{"formula": "Ag2CuAl4", "sg": "R3m", "case": "-3% biaxial strain in the (0001) plane, other dimensions held", "xc": "r2SCAN", "energy relative to the unstrained cell [meV/atom]": 22.58, "mean in-plane stress, positive in tension [GPa]": -8.324}
{"formula": "cubic Rb₃SbBr₆", "sg": "Fm3̄m", "case": "pressure: 3 GPa", "xc": "PBEsol+D3(BJ)", "calculated smallest direct gap [eV]": 2.680}
{"formula": "HgCd4SeTe4", "sg": "Cm", "case": "at 4.5 GPa", "xc": "PBEsol", "volume [Å³ per atom]": 30.3}
{"formula": "Sc2S2Se", "sg": "R-3m", "xc": "LDA", "formation energy [eV per atom]": -2.06}
{"formula": "Pb2SnCdTe4", "sg": "R3m", "case": "R3m order with 30% unlike pairs", "xc": "LDA", "remark": "doubtful: it includes the strain energy of another functional's geometry", "formation energy [eV per atom]": -0.30}
{"formula": "orthorhombic Bi₂TeO₆", "sg": "Cmce", "case": "-3% biaxial strain parallel to (100), zero out-of-plane strain", "xc": "r2SCAN50", "calculated band gap [eV]": 6.06}
{"formula": "orthorhombic ordered Cd₀.₄Hg₀.₆S₀.₄Te₀.₆", "sg": "Imm2", "case": "pressure: 4.5 GPa", "xc": "PBEsol", "volume [Å³ per atom]": 23.0}
{"formula": "stannite Cu₂CdSiTe₄", "sg": "I4̄2m", "case": "(110) in-plane biaxial strain of +1.2%", "xc": "r2SCAN", "hole mass (harmonic mean over directions) [m_e]": 0.209, "energy relative to the unstrained cell [meV/atom]": 2.349, "mean in-plane stress, positive in tension [GPa]": 1.163}
{"formula": "NpAs2", "sg": "Cmce", "xc": "PBEsol+SOC", "net magnetic moment [μB per atom]": 1.02}
{"formula": "hexagonal InN", "sg": "P6̄m2", "xc": "WC", "density of states within about 0.2 eV of the Fermi level [states/eV per atom]": 0.200, "mean Fermi velocity [10⁵ m/s]": 3.812}
{"formula": "tetragonal InAl₄N₂P₃", "sg": "I4̄m2", "xc": "MACE-MPA-0 (machine-learned potential)", "formation energy [eV per atom]": -0.63}
{"formula": "cubic MoPtPdCu", "sg": "F4̄3m", "xc": "HSE06", "volume [Å³ per atom]": 14.5}
{"formula": "tetragonal UPSe", "sg": "P4/nmm", "xc": "r2SCAN", "net magnetic moment [μB per atom]": 0.83, "experiment": "UPSe (I4/mmm): saturation moment per atom 0.3433 μB (5 K, spontaneous moment from easy-axis magnetisation)"}
{"formula": "NiAs-type PtSn", "sg": "P6₃/mmc", "case": "(112̄0) in-plane biaxial strain of +2.25%", "xc": "LDA", "density of states within about 0.2 eV of the Fermi level [states/eV per atom]": 0.430, "mean Fermi velocity [10⁵ m/s]": 8.425}
{"formula": "orthorhombic SiI₃At", "sg": "Pmn2₁", "xc": "HSE06+D3", "calculated band gap [eV]": 3.29}
{"formula": "orthorhombic PbSn₂HgSe₄", "sg": "Cmmm", "xc": "HSEsol", "calculated band gap [eV]": 0.00}